| compound | space group | system | method | volume [Å³/atom] | expt. |
|---|---|---|---|---|---|
| NiAs-type scandium monotelluride | P6_3/mmc | - | DFT (PBEsol) | 24.6 | - |
| ordered In0.8Al0.2P | R3m | - | optB88-vdW | 25.7 | - |
| Hf2ZrCN2 | I4/mmm | - | DFT (PBE) | 12.2 | - |
| Nb2W2As3P5 | Cm | -2% uniaxial strain along [010] | PET-OMat-S (machine-learned potential) | 16.3 | - |
| Sn3Ge | P-4m2 | -0.8% biaxial strain in the (001) plane | PET-OMAD-S (machine-learned potential) | 31.4 | - |
| potassium copper arsenide (K3Cu3As2) | R-3m | -1.5% biaxial strain in the (0001) plane | SevenNet-0 (machine-learned potential) | 24.8 | - |
| BaSrZr2O6 | Pmm2 | at 3 GPa | PET-OMat-S (machine-learned potential) | 14.6 | - |
| ZnAl2O4 spinel | Fd-3m | +2.4% biaxial strain in the (001) plane | SevenNet-0 (machine-learned potential) | 10.0 | unstrained ZnAl2O4 (Fd-3m): volume = 9.44 Å³/atom (diffraction) |
| ordered AgNaCl1.5Br0.5 | Pmm2 | +1.6% biaxial strain in the (001) plane | DFT (PBE) | 23.9 | - |
| ordered InP0.75As0.25 | Amm2 | - | PET-OMAD-S (machine-learned potential) | 26.1 | - |
| intermetallic CeNiSn | P6_3/mmc | - | MACE-MPA-0 (machine-learned potential) | 21.8 | CeNiSn (Pnma): volume = 21.77 Å³/atom (diffraction) |
| intermetallic Ti3Ag | Pm-3m | -2% biaxial strain in the (001) plane | DFT (PBE) | 17.0 | unstrained Ti3Ag (P4/mmm): volume = 17.31 Å³/atom (diffraction) |
| niobium tungsten sulfide (NbWS4) | P-6m2 | -0.8% biaxial strain in the (0001) plane | rev-vdW-DF2 | 18.3 | - |
| Hg4S3Te | Cm | - | DFT (PBEsol) | 27.5 | - |
| ordered Ta0.5Nb0.5VO5 | Pm | - | CHGNet 0.3.0 (machine-learned potential) | 13.6 | - |
| YGa2AlN4 | Pm | - | DFT (PBE) | 13.0 | - |
| yttrium lutetium aluminum oxide (YLuAl2O6) | I-42m | - | PET-OMat-S (machine-learned potential) | 10.1 | - |
| Sn2PtS3Se3 | Cm | +1.6% biaxial strain in the (001) plane | rVV10 | 23.8 | - |
| BAl3Sb4 | Pmm2 | - | optB88-vdW | 27.4 | - |
| intermetallic PdCo5 | P-6m2 | +2.4% biaxial strain in the (11-20) plane | PET-OMat-S (machine-learned potential) | 12.1 | - |
| intermetallic Au4NiAgSn6 | P3m1 | - | PET-OMat-S (machine-learned potential) | 22.7 | - |
| ScAg2Mg | Fm-3m | - | PET-MAD-S 1.6 (machine-learned potential) | 19.1 | - |
| yttrium scandium aluminum nitride (YSc3Al2N6) | Cm | -0.5% uniaxial strain along [001] | DFT (PBE) | 11.5 | - |
| Zr2Nb3C2N3 | I4mm | -3% biaxial strain in the (100) plane | PET-MAD-S 1.6 (machine-learned potential) | 11.2 | - |
| AsTe | Fm-3m | -1% biaxial strain in the (001) plane | DFT-LDA | 24.0 | - |
| ordered Na0.5Li0.5NbO3 | R3 | at 12 GPa | PET-OMAD-S+D3(BJ) (machine-learned potential) | 10.2 | - |
| intermetallic LiNi3Cu3Sn | Amm2 | -0.8% biaxial strain in the (100) plane | DFT (PBEsol) | 12.0 | - |
| Sn4S5Se2Te | Cm | - | DFT-LDA | 24.8 | - |
| ordered Hf0.25Ti0.75Si | Pm | -1.2% biaxial strain in the (001) plane | DFT (PBE) | 15.3 | - |
| 1T-palladium ditelluride | - | +2% biaxial strain in the (0001) plane | DFT (PBE) | 25.6 | unstrained PdTe2 (P-3m1): volume = 23.90 Å³/atom (113 K, diffraction) |
| cobalt monophosphide | P-6m2 | - | PET-OMat-S (machine-learned potential) | 12.1 | CoP (Pnma): volume = 11.66 Å³/atom (diffraction) |
| intermetallic Li3Cd | Fm-3m | - | PBE+D3(BJ) | 16.7 | - |